DFT results

According to r2SCAN meta-GGA, Ge on the Al site (Ge(Al)) in Al2Zn2La in I4/mmm (1 out of 10) has a cell parameter a of 4.251 Å, a lattice constant c of 10.90 Å, an average of the 4 shortest interatomic distances from the doping site of 2.598 Å and a relative variation of the volume per atom of -0.264 %.

At the r2SCAN meta-GGA level, Mg2HfZrRh4 in P4/mmm shows a cell parameter a of 4.487 Å and a lattice constant c of 6.351 Å.

At the r2SCAN meta-GGA level, Cl on the Te site (Cl(Te)) (site 2 of 2) in Y8As3Te4S in R-3m (25% Cl doping) shows a cell parameter a of 8.258 Å, a lattice constant c of 21.11 Å, an average of the 6 shortest interatomic distances from the doping site of 3.134 Å and a relative variation of the volume per atom of -2.002 %.

At the r2SCAN meta-GGA level, Sn on the Zr site (Sn(Zr)) in ZrHf4C4N in R3m (1 out of 4) shows a cell parameter a of 3.280 Å, a lattice constant c of 40.16 Å, an average of the 6 shortest interatomic distances from the doping site of 2.338 Å and a relative variation of the volume per atom of 0.259 %.

At the r2SCAN meta-GGA level, As on the Ge site (As(Ge)) in RuTiGe in Pnma (1 out of 8) shows a cell parameter a of 6.144 Å, a unit-cell parameter b of 3.990 Å, a lattice constant c of 7.377 Å, an average of the 9 shortest interatomic distances from the doping site of 2.606 Å and a relative variation of the volume per atom of -0.137 %.

At the r2SCAN meta-GGA level, Cu on the Zn site (Cu(Zn)) (3-fold site) in Zn5Y2Si in P21/m (1 out of 20) shows a cell parameter a of 4.244 Å, a unit-cell parameter b of 8.665 Å, a lattice constant c of 8.105 Å, an average of the 3 shortest interatomic distances from the doping site of 2.427 Å and a relative variation of the volume per atom of -0.396 %.

According to r2SCAN meta-GGA, Pb on the In site (Pb(In)) in In2Tl3I5 in C2/m (1 out of 6) has a cell parameter a of 16.44 Å, a unit-cell parameter b of 4.945 Å, a lattice constant c of 12.17 Å, an average of the 6 shortest interatomic distances from the doping site of 3.300 Å and a relative variation of the volume per atom of -0.803 %.

At the r2SCAN meta-GGA level, Sb on the Mo site (Sb(Mo)) in MAX-phase GaMo2C (1 out of 16) shows a cell parameter a of 3.083 Å, a lattice constant c of 13.24 Å, an average of the 3 shortest interatomic distances from the doping site of 2.586 Å and a relative variation of the volume per atom of 2.970 %.

Measurements on Ca2Al2O5 (Ima2) find a = 14.469 Å (powder, Rietveld refinement, on the paper's own axes). According to HSE06 hybrid DFT, brownmillerite-type C2A has a cell parameter a of 14.36 Å, a unit-cell parameter b of 5.409 Å and a lattice constant c of 5.230 Å.

According to r2SCAN meta-GGA, MnZnAsO in P4mm has a cell parameter a of 3.911 Å and a lattice constant c of 9.351 Å.

At the r2SCAN meta-GGA level, Si substituting for C (next to 5 Hf and 1 Mo) in Hf3MoC4 in P-1 (1 in 16) shows a cell parameter a of 3.259 Å, a unit-cell parameter b of 5.639 Å, a lattice constant c of 5.642 Å, an average of the 6 shortest interatomic distances from the doping site of 2.458 Å and a relative variation of the volume per atom of 3.155 %.

According to r2SCAN+D3(BJ), Ge on the As site (Ge(As)) (5-fold site) in diarsenic trisulfide in Pnma (6.25% Ge doping) (remark: doubtful: the cells may differ in a second way, such as a distortion that only some of them made, so their differences needn't come from the stated change) has a cell parameter a of 11.22 Å, a unit-cell parameter b of 3.517 Å, a lattice constant c of 11.18 Å and a relative variation of the volume per atom of 0.831 %.

At the r2SCAN meta-GGA level, S on the Sb site (S(Sb)) (site 3 of 3) in Ga7AsSb6 in Imm2 (1 out of 12) shows a cell parameter a of 4.291 Å, a unit-cell parameter b of 29.90 Å, a lattice constant c of 6.026 Å, an average of the 4 shortest interatomic distances from the doping site of 2.503 Å and a relative variation of the volume per atom of -1.023 %.

In experiments on GeTe (R3m), a = 4.165, c = 10.67 Å (rhombohedral distorted rocksalt, 309 K, hexagonal setting, neutron powder diffraction). According to r2SCAN meta-GGA, α-germanium monotelluride in R3m has a cell parameter a of 4.187 Å and a lattice constant c of 11.06 Å.

According to r2SCAN meta-GGA, In on the Ga site (In(Ga)) in MAX-phase GaTi2N (1 out of 8) has a cell parameter a of 3.006 Å, a lattice constant c of 13.37 Å, an average of the 12 shortest interatomic distances from the doping site of 2.925 Å and a relative variation of the volume per atom of 1.412 %.

In experiments on La3Ni2O6 (I4/mmm), a = 3.969, c = 19.315 Å (298 K, diffraction). According to r2SCAN meta-GGA, T′-type La-326 has a cell parameter a of 3.932 Å and a lattice constant c of 19.54 Å.

According to r2SCAN meta-GGA, Cu2Pt3La in P6/mmm has a cell parameter a of 5.422 Å and a lattice constant c of 4.083 Å.

Measurements on Fe3B (Pnma) find a = 5.43, b = 6.66, c = 4.45 Å (polycrystal, X-ray and electron diffraction, on the paper's own axes). Measurements on Fe3B (phase not stated) find a density of 7.383 g/cm³ (X-ray). According to r2SCAN meta-GGA, orthorhombic Fe3B in Pnma has a cell parameter a of 5.491 Å, a unit-cell parameter b of 6.700 Å, a lattice constant c of 4.324 Å, a volumetric mass density of 7.447 g cm⁻³, an average nearest-neighbor distance ⟨dNN⟩ of 2.101 Å and a Fe–neighbour distance averaged over the 2 closest atoms of 2.119 Å.

At the r2SCAN meta-GGA level, Y on the Hf site (Y(Hf)) in a sheet of Hf3S4Se2 (1 out of 12) shows a cell parameter a of 6.412 Å, a thickness between the outermost atoms of 3.088 Å, an average of the 6 shortest interatomic distances from the doping site of 2.740 Å and a relative change in area per atom of 0.725 %.

According to r2SCAN+D3(BJ), TaMo2VS8 in Pmm2 has a cell parameter a of 3.213 Å, a unit-cell parameter b of 12.11 Å and a lattice constant c of 5.577 Å.

At the r2SCAN meta-GGA level, Mg2RhAu in Fm-3m shows a cell parameter a of 6.324 Å.

At the r2SCAN meta-GGA level, Cd5Zn3S6Te2 in R3m shows a cell parameter a of 4.123 Å and a lattice constant c of 82.41 Å.

According to r2SCAN+rVV10, As substituting for Se (site 2 of 4) in Ta2WSe4Te2 in P3m1 (1 in 16) has a cell parameter a of 3.477 Å, a lattice constant c of 20.70 Å, an average of the 3 shortest interatomic distances from the doping site of 2.562 Å and a relative variation of the volume per atom of 0.050 %.

At the r2SCAN meta-GGA level, Te on the Sc site (Te(Sc)) in Sc4C3 in I-43d (1 out of 16) shows a cell parameter a of 7.244 Å, an average of the 3 shortest interatomic distances from the doping site of 2.173 Å and a relative variation of the volume per atom of 1.629 %.